NaScHf2O6 [I-42m], at 8 GPa by PBE => lattice constant a 5.445 Å, lattice constant c 8.183 Å, density 7.132 g/cm³, mean distance to the nearest neighbour 2.126 Å, shortest distance from Sc to its first shell of neighbours 2.121 Å, longest distance from Sc to its first shell of neighbours 2.121 Å
WMoN2 [P3m1], +0.75% biaxial strain in the (11-20) plane by PBE => lattice constant a 2.949 Å, lattice constant c 6.403 Å, density 10.69 g/cm³, mean distance to the nearest neighbour 2.006 Å, shortest distance from W to its first shell of neighbours 1.996 Å, longest distance from W to its first shell of neighbours 2.085 Å
Sc3InN4 [R-3m], -1% biaxial strain in the (0001) plane by PBEsol => lattice constant a 3.175 Å, lattice constant c 31.26 Å, density 5.582 g/cm³, mean distance to the nearest neighbour 2.235 Å, shortest distance from In to its first shell of neighbours 2.294 Å, longest distance from In to its first shell of neighbours 2.294 Å
CaMg2Sb2 [P-3m1] by PBEsol => lattice constant a 4.637 Å, lattice constant c 7.453 Å, density 3.974 g/cm³, mean distance to the nearest neighbour 2.917 Å, shortest distance from Ca to its first shell of neighbours 3.226 Å, longest distance from Ca to its first shell of neighbours 3.226 Å; vs experiment: a = 4.66, c = 7.58 Å (CaAl2Si2 type, trigonal, literature diffraction), density 3.95 g/cm³ (Al2CaSi2 type, direct density measurement)
ZrTiSi2 [Pmn21], +0.8% biaxial strain in the (010) plane by PBE => lattice constant a 3.757 Å, lattice constant b 6.728 Å, lattice constant c 5.225 Å, density 4.910 g/cm³, mean distance to the nearest neighbour 2.558 Å, shortest distance from Zr to its first shell of neighbours 2.721 Å
YGaSc2In2N6 [C2], at 2 GPa by PBE => lattice constant a 5.591 Å, lattice constant b 9.916 Å, lattice constant c 5.579 Å, density 6.337 g/cm³, mean distance to the nearest neighbour 2.193 Å, mean distance from the In site to its 6 nearest neighbours 2.337 Å
Ga5AlAsSb5 [Pmm2] by PBEsol => lattice constant a 4.280 Å, lattice constant b 4.284 Å, lattice constant c 18.09 Å, density 5.304 g/cm³, mean distance to the nearest neighbour 2.607 Å
Ta5NbC6 [Pmmm] by PBE => lattice constant a 3.162 Å, lattice constant b 4.482 Å, lattice constant c 9.508 Å, density 13.18 g/cm³, mean distance to the nearest neighbour 2.235 Å
Fe2Ni [I4/mmm] by PBE => lattice constant a 2.489 Å, lattice constant c 11.09 Å, density 8.235 g/cm³, mean distance to the nearest neighbour 2.489 Å
Ge2SiN4 [P21/m] by PBE => lattice constant a 7.969 Å, lattice constant b 3.057 Å, lattice constant c 8.000 Å, density 4.493 g/cm³, mean distance to the nearest neighbour 1.795 Å, β of the conventional cell 119.5 °
CdZnS2 [P-4m2], +0.5% biaxial strain in the (110) plane by PBE => lattice constant a 3.997 Å, lattice constant c 5.775 Å, density 4.355 g/cm³, mean distance to the nearest neighbour 2.425 Å, shortest distance from Zn to its first shell of neighbours 2.382 Å, longest distance from Zn to its first shell of neighbours 2.382 Å
GaAlN2 [Cm], +1% biaxial strain in the (100) plane by PBEsol => lattice constant a 11.48 Å, lattice constant b 3.178 Å, lattice constant c 7.532 Å, density 4.686 g/cm³, mean distance to the nearest neighbour 1.912 Å, shortest distance from N to its first shell of neighbours 1.891 Å
Sr2ZrTiO6 [Pmm2], at 8 GPa by r2SCAN => lattice constant a 3.987 Å, lattice constant b 7.904 Å, lattice constant c 4.026 Å, density 5.372 g/cm³, mean distance to the nearest neighbour 2.084 Å, shortest distance from Sr to its first shell of neighbours 2.689 Å
MgGe2SnTe5 [P3m1], -1% uniaxial strain along [0001] by rev-vdW-DF2 => lattice constant a 4.273 Å, lattice constant c 16.16 Å, density 6.018 g/cm³, mean distance to the nearest neighbour 2.935 Å, shortest distance from Te to its first shell of neighbours 2.830 Å, longest distance from Te to its first shell of neighbours 3.244 Å
LiAgS2 [Pnnm], -0.75% uniaxial strain along [001] by PBEsol => lattice constant a 6.096 Å, lattice constant b 6.686 Å, lattice constant c 3.521 Å, density 4.141 g/cm³, mean distance to the nearest neighbour 2.438 Å, shortest distance from Ag to its first shell of neighbours 2.386 Å
Sr2NbWO6 [P4/m], at 4 GPa by r2SCAN => lattice constant a 5.631 Å, lattice constant c 3.991 Å, density 7.190 g/cm³, mean distance to the nearest neighbour 2.137 Å, shortest distance from O to its first shell of neighbours 1.989 Å, longest distance from O to its first shell of neighbours 2.003 Å